DFT results

formula  symmetry  case  theory  remark  result  measured
tetragonal TaRu<sub>2</sub>Al  P4/mmm, No. 123  (110) slab, 8.8 Å film  DFT-LDA  -  average DOS within approximately ±0.2 eV of the Fermi level 0.616 states/eV per atom  -
orthorhombic HfTiN<sub>2</sub>  Pmmn, No. 59  -  GGA-PBE  -  formation energy -1.91 eV per atom  -
monoclinic Si<sub>4</sub>GeSn<sub>3</sub>  P2, No. 3  As replacing Sn (AsSn) (next to 2 Si and 2 Sn), 16.7% As  GGA-PBE  -  average DOS within approximately ±0.4 eV of the Fermi level 0.171 states/eV per atom  -
monoclinic TiNb<sub>2</sub>Al<sub>9</sub>  C2/m, No. 12  -  r2SCAN+rVV10  doubtful: it includes the strain energy of another functional's geometry  formation energy -0.47 eV per atom  -
3C-elemental silver  -  (111) slab, 11.7 Å film  GGA-PBEsol  -  mean nearest-neighbour (NN) spacing 2.867 Å; slab thickness d between the centres of the outermost atoms 9.376 Å; shortest interatomic distance 2.867 Å  -
monoclinic gallia  -  (100) slab, 6.0 Å film  PBE0@PBE  -  computed band gap 4.72 eV  bulk Ga2O3 (β, C2/m): optical gap = 4.7 eV (single crystal, (100) face, UV transmission)
trigonal stannic oxide  P3<sub>1</sub>21, No. 152  -  GGA-PBE  -  a 5.482 Å; c-axis length 6.383 Å  -
TiMoS4  P-6m2  Bi substituting for Mo, 1 in 4  GFN1-xTB (tight binding)  doubtful: it relaxed to a cell whose proportions differ from the given one's by over 8%  average DOS within approximately ±0.4 eV of the Fermi level 0.699 states/eV per atom  -
Ag2BrI  C2/m  (100) surface, 19.2 Å film  GGA-PBE  doubtful: the cells may differ in a second way, such as a distortion that only some of them made, so their differences needn't come from the stated change  EA 4.31 eV  -
NbWMo2S8  Pmm2  V substituting for Mo (site 1 of 2), 1 in 4  rev-vdW-DF2  -  substitutional energy 0.11 eV  -
monoclinic Ti<sub>3</sub>TaNi<sub>2</sub>Al<sub>6</sub>  P2/m, No. 10  (100) slab, 13.5 Å film  GGA-PBE  doubtful: it includes the strain energy of another functional's geometry  surface energy γ 1.60 J/m2  -
cubic PdAu<sub>7</sub>  Fm-3m, No. 225  -  SevenNet-l3i5 (machine-learned potential)  -  Hill-averaged shear modulus G<sub>H</sub> 19.53 GPa; aggregate Young's modulus Y (VRH) 56.16 GPa; elastic stiffness constant C<sub>11</sub> 169.7 GPa; elastic stiffness constant C<sub>12</sub> 141.2 GPa; elastic stiffness constant C<sub>44</sub> 24.15 GPa; highest phonon frequency at q = 0 for the cell used in the calculation 138.1 cm-1  -
BiSeI  Pnma  (010) surface, 4.2 Å film  HSE  -  computed band gap 2.78 eV  bulk BiSeI (Pnma): band gap = 1.29 eV (powder, diffuse reflectance)
MgAl  P2/m  -  MACE-MPA-0 (machine-learned potential)  -  mean atomic volume 19.6 A^3/atom  -
monoclinic CaBaHfZrO<sub>6</sub>  Pm, No. 6  -  r²SCAN  doubtful  directionally averaged hole effective mass (harmonic mean) 2.117 m_0  -
MgZnO2  P3m1  (11-20) surface, 9.9 Å film  GGA-PBE  -  surface energy γ 1.10 J/m2  -
monoclinic zirconium oxide  -  Y replacing Zr (YZr), 1 in 8  GGA-PBE  -  substitutional energy 2.25 eV  -
rhombohedral Mg<sub>4</sub>SSe<sub>3</sub>  R3m, No. 160  Cl replacing Se (ClSe) (site 1 of 3), 1 in 12  MS2  doubtful: it includes the strain energy of another functional's geometry  substitutional energy 1.60 eV  -
orthorhombic PZT 50/50  Pmm2, No. 25  -  GGA-PBE  -  a 4.020 Å; lattice constant b 7.967 Å  -
cubic lithium fluoride  Fm-3m, No. 225  (110) slab, 4.3 Å film  HSE06@PBE  -  computed minimum vertical band gap 7.671 eV  bulk LiF (Fm-3m): band gap = 13.7 eV (single crystal, optical absorption)
SrCaH4  -  (010) film, about 14 Å thick (on the ordered crystal's own axes), with Br for the outermost H  GGA-PBE  -  IP 6.06 eV  -
indium(III) arsenide  -  (110) thin film, about 13 Å thick  GGA-PBEsol  -  IP 4.85 eV  -
AgPb  -  (110) thin film, about 13 Å thick  GGA-PBE  -  average DOS within approximately ±0.2 eV of the Fermi level 0.410 states/eV per atom  -
HfZrP<sub>2</sub>I<sub>2</sub>  -  ultrathin sheet  GGA-PBE  -  IP 5.50 eV  -
orthorhombic TiTaC  Imma, No. 74  neutral Ta vacancy (VTa), 24-atom cell, from the pure elements  PET-OMAD-S (machine-learned potential)  -  defect formation enthalpy ΔH<sub>f</sub> 4.53 eV  -
In2GaAlSb4  Cm  -  GGA-PBE  -  average nearest-neighbor distance around Ga (CN = 4) 2.711 Å; average nearest-neighbor distance around In (CN = 4) 2.856 Å  -
Ge4S2SeTe  Pm  -  rev-vdW-DF2  -  formation energy -0.25 eV per atom  -
trigonal MnFeNi  P3m1, No. 156  (11-20) slab, 4.9 Å film  r²SCAN  doubtful  average DOS within approximately ±0.2 eV of the Fermi level 1.587 states/eV per atom  -
Al2TeSe  -  sheet  PBE0@PBE  doubtful  EA 3.02 eV  -
cubic BaFeO<sub>3</sub>  Pm-3m, No. 221  -  MACE-MPA-0 (machine-learned potential)  -  polycrystalline P-wave velocity 5.992 km s⁻¹; aggregate shear-wave velocity V<sub>S</sub> 3.289 km s⁻¹; elastic-constant Debye temperature T<sub>D</sub> 463.4 K  -
HfPtSi  Pnma  (001) surface, 11.3 Å film  revPBE  -  work function Φ 3.99 eV  -
hexagonal TaW<sub>2</sub>N<sub>3</sub>  P-6m2, No. 187  neutral W vacancy (VW), 24-atom cell, from the pure elements  GGA-PBE  -  defect formation enthalpy ΔH<sub>f</sub> -2.10 eV  -